First-principles data

At the GGA-PBEsol level, the (11-20) surface of MgBeO2 in P3m1 (7.5 Å film) shows an electron affinity (EA) of 1.9 eV.

At the GGA-PBE level, a Zr substitutional on Y (Zr$_\text{Y}$) in rock-salt yttrium phosphide in Fm$\bar{3}$m (25% Zr) shows a N(E) within ~0.4 eV of E$_F$ of 0.215 states/eV per atom.

According to PBE+D3, the (010) surface of Bi3SbSeTe5 in Cm (8.6 Å film) has a VBM depth below vacuum of 5.0 eV.

According to GGA-PBE, Mg$_2$ZnSTe$_2$ (11$\bar{2}$0) in P3m1 (4.3 Å film) has a surface energy of 0.1 J/m².

According to r²SCAN, a neutral Al vacancy (V$_\text{Al}$) (site 2 of 2) in dhcp aluminum (36-atom cell, from the pure elements) (remark: doubtful) has an energy of formation of 0.9 eV.

According to GGA-PBE, the (11$\bar{2}$0) surface of gray antimony (Sb) (6.6 Å film) has an electron affinity (EA) of 4.4 eV.

Measurements on AlCu (C2/m) find a volume of 14.03 Å³/atom (diffraction). According to r²SCAN, AlCu in P4/mmm has a V/N of 13 Å^3/atom.

At the PBE+D3(BJ) level, a nanosheet of Sn$_3$S$_4$Se$_2$ in C2/m (1 layer) shows an energy of cleavage of 0.3 J/m².